{"compound": "Al3Pd2RhY2La", "space_group": "Amm2, orthorhombic", "system": "-1.5% axial strain in the [001] direction", "method": "PBEsol", "average volume per atom [Å^3/atom]": 19.7}
{"compound": "InSc3N4", "space_group": "C2/c, monoclinic", "system": "-1.5% biaxial strain parallel to (001)", "method": "PBEsol", "average volume per atom [Å^3/atom]": 11.3}
{"compound": "Zr2NiSi3", "space_group": "Fmmm", "method": "MACE-MPA-0 (machine-learned potential)", "average volume per atom [Å^3/atom]": 16.0}
{"compound": "L10 AuFe", "method": "PET-OMat-S (machine-learned potential)", "average volume per atom [Å^3/atom]": 15.2}
{"compound": "tetragonal SRO", "space_group": "I4/mcm, tetragonal", "method": "PBEsol", "average volume per atom [Å^3/atom]": 11.9, "measured": "SrRuO3 (Pnma): volume 12.08 Å³/atom (diffraction)"}
{"compound": "W2HfN3", "space_group": "P2_1/m, monoclinic", "method": "HSEsol", "average volume per atom [Å^3/atom]": 10.3}
{"compound": "Pd9Fe2Mg", "space_group": "I4/mmm, tetragonal", "method": "EAM (force field)", "average volume per atom [Å^3/atom]": 14.7}
{"compound": "SbTeSe3", "space_group": "P2_1/m, monoclinic", "method": "r2SCAN", "average volume per atom [Å^3/atom]": 30.8}
{"compound": "Sn3S2Se2Te2", "space_group": "P3m1, trigonal", "system": "P3m1-type order, 0% pairs of dissimilar atoms", "method": "r2SCAN+D3(BJ)", "average volume per atom [Å^3/atom]": 27.1}
{"compound": "KAsSe3", "space_group": "Immm, orthorhombic", "method": "PBEsol", "average volume per atom [Å^3/atom]": 29.0}
{"compound": "Pd3Ga2", "space_group": "P-3m1", "method": "PBEsol", "average volume per atom [Å^3/atom]": 15.5}
{"compound": "GaB4As3PSb", "space_group": "P1, triclinic", "method": "r2SCAN", "average volume per atom [Å^3/atom]": 15.6}
{"compound": "Pd2CoFe3", "space_group": "C2/m, monoclinic", "method": "EAM (force field)", "average volume per atom [Å^3/atom]": 12.8}
{"compound": "indium(III) sulfide", "space_group": "R-3m, rhombohedral", "method": "rev-vdW-DF2", "average volume per atom [Å^3/atom]": 22.5, "measured": "In2S3 (R-3c): volume 21.83 Å³/atom (diffraction)"}
{"compound": "cadmium tin arsenide", "space_group": "Ama2, orthorhombic", "system": "-1.5% biaxial strain parallel to (001)", "method": "r2SCAN", "average volume per atom [Å^3/atom]": 28.2}
{"compound": "CdI2-type hafnium diselenide", "system": "+4.5% axial strain in the [1-100] direction", "method": "HSE06+D3", "average volume per atom [Å^3/atom]": 26.3}